| Formula | Symmetry | System | Theory | Remark | Result | expt. |
|---|---|---|---|---|---|---|
| AsNi<sub>2</sub>GaO<sub>6</sub> | R3 | - | MACE-MPA-0 (machine-learned potential) | - | elastic constant C<sub>44</sub> 67.13 GPa; Poisson's ratio (Hill) 0.323; longitudinal acoustic velocity (polycrystalline average) 7.146 km/s; polycrystalline transverse sound velocity 3.654 km/s; Θ<sub>D</sub> (elastic) 566.6 K | - |
| K<sub>2</sub>ZrTaN<sub>6</sub> | P4/mmm | P4/mmm order with 33% unlike pairs | rMS-RPBEl | - | calculated electronic band gap 0.0 eV | - |
| MnCoGe | P6<sub>3</sub>/mmc | - | DFT (LDA) | - | magnetization M 1.0 μ_B/atom | saturation moment per atom = 0.9 μB (Ni2In type) |
| In8As7Sb | R3 | +3% uniaxial strain along [11-20] | PBE0 | - | calculated E<sub>g</sub>^dir 0.810 eV | - |
| Ta<sub>6</sub>W<sub>5</sub>Nb | Immm | -1% biaxial strain in the (001) plane | PET-OMAD-S (machine-learned potential) | - | strain energy per atom 2.435 meV per atom; mean in-plane normal stress in the tension-positive convention -2.408 GPa | - |
| Li<sub>6</sub>AsBi | P-6m2 | - | HSEsol | - | calculated electronic band gap 0.7 eV | - |
| Cd<sub>5</sub>ZnS<sub>2</sub>Te<sub>4</sub> | P3m1 | - | DFT-PBEsol | - | formation energy -0.4 eV per atom | - |
| Zr<sub>4</sub>IrZn<sub>3</sub> | Pmmm | - | OFR2 | doubtful: it includes the strain energy of another functional's geometry | formation energy -0.4 eV per atom | - |
| ordered Li<sub>0.5</sub>Na<sub>0.5</sub>AlSe<sub>2</sub> | I-42m | - | DFT (r2SCAN) | - | elastic constant C<sub>13</sub> 28.09 GPa; elastic constant C<sub>33</sub> 59.42 GPa; elastic constant C<sub>44</sub> 8.06 GPa; Poisson's ratio (Hill) 0.362 | - |
| Fe<sub>7</sub>Ni | Pmmm | -1% biaxial strain in the (100) plane | PET-OMat-S (machine-learned potential) | - | strain energy per atom 1.201 meV per atom; mean in-plane normal stress in the tension-positive convention -1.633 GPa | - |
| C<sub>10</sub>H<sub>10</sub>Cl<sub>2</sub>CdN<sub>6</sub>O<sub>2</sub> | P-1 | at 1 GPa | PET-OMat-S+D3(BJ) (machine-learned potential) | without LO-TO splitting | top zone-centre optical mode 3414 cm-1 | - |
| Fe<sub>2</sub>Co<sub>2</sub>Pd<sub>3</sub> | R3m | - | MACE-MPA-0 (machine-learned potential) | - | bulk modulus K 151 GPa | - |
| Pd8Tl | I4/mmm | - | GFN1-xTB (tight binding) | - | bulk modulus K 122 GPa | - |
| MnCo<sub>2</sub>Sn | Fm-3m | +3% uniaxial strain along [110] | hybrid DFT (HSE06) | - | calculated electronic band gap 0.0 eV | - |
| KAlS2 | C2 | - | mBEEF | - | m<sub>e</sub>* 0.42 m₀ | - |
| Cu2MnTiS4 | Fmm2 | - | SevenNet-0+D3(BJ) (machine-learned potential) | - | formation energy -0.8 eV per atom | - |
| CoNiCu<sub>9</sub>Al | P3m1 | - | PET-OMat-S (machine-learned potential) | - | elastic constant C<sub>11</sub> 254.0 GPa; elastic constant C<sub>12</sub> 111.5 GPa; elastic constant C<sub>13</sub> 73.68 GPa; elastic constant C<sub>33</sub> 289.0 GPa; elastic constant C<sub>44</sub> 33.50 GPa | - |
| Ba<sub>3</sub>SrFe<sub>2</sub>Se<sub>9</sub> | P3m1 | - | DFT (r2SCAN) | not the ground state; without LO-TO splitting | top zone-centre optical mode 210 cm-1 | - |
| CrCo<sub>5</sub> | Amm2 | - | MEAM (force field) | without LO-TO splitting | top zone-centre optical mode 260 cm-1 | - |
| V2CSb | P63/mmc | +4.5% biaxial strain in the (0001) plane | r2SCAN+D3(BJ)-ATM | - | electronic DOS in a window of about ±0.2 eV centered on the Fermi energy 0.859 states/eV per atom; strain energy per atom 50.46 meV per atom; mean in-plane normal stress in the tension-positive convention 12.77 GPa | - |
| CFN | P4/nmm | - | PET-MAD-S 1.6+D3(BJ) (machine-learned potential) | - | softest optical mode frequency at q = 0 (negative if unstable) 52.52 cm-1 | - |
| Ti<sub>4</sub>C<sub>5</sub> | I4/m | - | GFN1-xTB (tight binding) | - | average volume per atom 11 Å3/atom | - |
| CrAu<sub>7</sub> | P4/mmm | - | PET-OMat-S (machine-learned potential) | without LO-TO splitting | top zone-centre optical mode 175 cm-1 | - |
| TaP | I4<sub>1</sub>md | +0.8% uniaxial strain along [110] | HISS+SOC | - | calculated electronic band gap 0.0 eV | unstrained TaP (I41md): band gap = 0 eV (metallic, no gap) |